Computed values

ω-Ta (space group P6/mmm, no. 191) was studied in RPBE, where its atomic volume equals 19.0 Å³ per atom. Experiment gives Ta (P-421m) a volume of 18.44 Å³/atom (295 K, diffraction).
Mg₂SiO₄ (space group Pbam, no. 55) (under an applied pressure of 7.5 GPa) was studied in r²SCAN, where its atomic volume equals 8.5 Å³ per atom. Experimentally, Mg2SiO4 (Pnma) at ambient pressure has a volume of 10.31 Å³/atom (77 K, diffraction).
Within non-SCC DFTB (tight binding), SiO₂ (space group C2/c, no. 15) is found to have an atomic volume of 13.9 Å³ per atom. Experimentally, it has a volume of 17.22 Å³/atom (diffraction).
Within r²SCAN, macedonite (PbTiO₃) is found to have an atomic volume of 13.2 Å³ per atom. In experiments on PbTiO3 (P4mm), the volume is 12.62 Å³/atom (298 K, diffraction).
Within PET-OMat-S (machine-learned potential), Ta3Nb2C5 (space group C2/m) is found to have an atomic volume of 11.3 Å³ per atom.
Ag₅PS₄Cl₂ (space group Amm2, no. 38) was studied in PET-OMat-S (machine-learned potential), where its atomic volume equals 22.1 Å³ per atom. In experiments on it, the volume is 21.53 Å³/atom (diffraction).
ordered Sn₀.₅Ge₀.₂₅Si₀.₂₅ (space group Pm, no. 6) was studied in PET-OMAD-S (machine-learned potential), where its atomic volume equals 27.6 Å³ per atom.
Within PBEsol, SnOS (space group P2₁3, no. 198) is found to have an atomic volume of 15.7 Å³ per atom.